{"formula": "MoVN2", "sg": "P4/mmm", "xc": "PBEsol", "magnetization M [μB per atom]": 0.05}
{"formula": "Cu2HOI", "sg": "Pnma", "case": "at 8 GPa", "xc": "PBE", "calculated direct band gap [eV]": 0.842}
{"formula": "Ga3AlP3As", "sg": "Cm", "xc": "LDA", "average volume per atom [Å3/atom]": 20.4}
{"formula": "In2NiRhCa2", "sg": "P21/m", "xc": "PBE", "average volume per atom [Å3/atom]": 21.8}
{"formula": "orthorhombic MgSiN2", "sg": "Pna21", "case": "+2.4% biaxial strain in the (010) plane", "xc": "PBE0@PBE", "calculated electronic band gap [eV]": 5.91, "measured": "unstrained MgSiN2 (wurtzite-type superstructure, orthorhombic, Pna21): band gap 5.6 eV (powder, X-ray absorption and emission spectroscopy)"}
{"formula": "GeBi2Te4", "sg": "R-3m", "case": "-1% biaxial strain in the (0001) plane", "xc": "HSE06", "calculated direct band gap [eV]": 0.987, "measured": "unstrained GeBi2Te4 (R-3m): band gap 0.2 eV (0 K)"}
{"formula": "SnHf", "sg": "R-3m", "xc": "PBEsol", "heat of formation [eV per atom]": -0.24}
{"formula": "TaRuPb2O6", "sg": "P4/mmm", "xc": "PBE", "average volume per atom [Å3/atom]": 13.2}
{"formula": "Cu3Co", "sg": "C2/m", "xc": "r2SCAN", "mean density of states in a window of roughly ±0.2 eV centred on EF [states/eV per atom]": 0.476, "mean Fermi speed [10⁵ m/s]": 4.810, "spin polarization near the Fermi level [%]": -40.10, "maximum site-projected spin moment [μ_B]": 1.862}
{"formula": "Al4CoRh2Ru", "sg": "P4mm", "case": "-2.25% biaxial strain in the (001) plane", "xc": "PBEsol", "strain perpendicular to the (001) plane [%]": 1.808}
{"formula": "Ni3Pt3CoMn", "sg": "P4mm", "xc": "PW91", "mean density of states in a window of roughly ±0.2 eV centred on EF [states/eV per atom]": 1.181, "spin polarization near the Fermi level [%]": -48.19, "maximum site-projected spin moment [μ_B]": 3.344}
{"formula": "CoTiZrSi2", "sg": "I-4m2", "xc": "SCAN", "remark": "doubtful: it includes the strain energy of another functional's geometry", "heat of formation [eV per atom]": -0.61}
{"formula": "ordered LiCl0.75Br0.25", "sg": "C2/m", "case": "+2.4% biaxial strain in the (010) plane", "xc": "PBE0@PBE", "calculated direct band gap [eV]": 7.287}
{"formula": "AgPb", "sg": "Pm-3m", "xc": "PET-OMat-S (machine-learned potential)", "heat of formation [eV per atom]": 0.08}
{"formula": "TaTi2HfN4", "sg": "P2/m", "xc": "PBE", "average volume per atom [Å3/atom]": 10.5}
{"formula": "CrLuAsS", "sg": "P4/nmm", "xc": "PET-OMat-S (machine-learned potential)", "remark": "doubtful: it relaxed to a cell whose proportions differ from the given one's by over 8%", "frequency of the lowest Γ-point optical mode (negative values denote imaginary frequencies) [cm-1]": 37.53}
{"formula": "ordered In0.5Al0.5N", "sg": "P3m1", "case": "-0.8% biaxial strain in the (0001) plane", "xc": "PBEsol", "remark": "without LO-TO splitting", "highest Γ-point phonon frequency [cm-1]": 715}
{"formula": "Mg4SnZnO6", "sg": "P2/m", "xc": "PBEsol", "average volume per atom [Å3/atom]": 10.6}
{"formula": "Sn2Ni3In2", "sg": "C2/m", "xc": "PET-OMat-S (machine-learned potential)", "remark": "doubtful: it relaxed to a cell whose proportions differ from the given one's by over 8%", "G_Hill [GPa]": 16.49, "E_VRH [GPa]": 46.19, "Poisson's ratio (Voigt–Reuss–Hill average)": 0.401, "vL (polycrystal) [km/s]": 3.476, "transverse sound velocity vt of the polycrystalline aggregate [km/s]": 1.415, "Debye temperature (elastic) [K]": 180.3}
{"formula": "SrK2H2Br2", "sg": "P4/mmm", "xc": "PBE+D3(BJ)", "heat of formation [eV per atom]": -1.22}
{"formula": "gallium(III) antimonide", "xc": "r2SCAN", "calculated direct band gap [eV]": 0.390, "measured": "band gap 0.8 eV (80 K, optical absorption edge)"}
{"formula": "C", "case": "sheet, +2.4% biaxial strain in its plane", "xc": "PBEsol", "energy relative to the unstrained structure [meV per atom]": 37.13, "mean normal membrane stress (tension positive) [N/m]": 9.031}
{"formula": "δ-tungsten mononitride", "case": "on the lattice of WC", "xc": "PBEsol", "frequency of the lowest Γ-point optical mode (negative values denote imaginary frequencies) [cm-1]": 457.3}
{"formula": "HfBaPCl", "sg": "R3m", "xc": "PBE", "remark": "doubtful: it includes the strain energy of another functional's geometry", "heat of formation [eV per atom]": -1.16}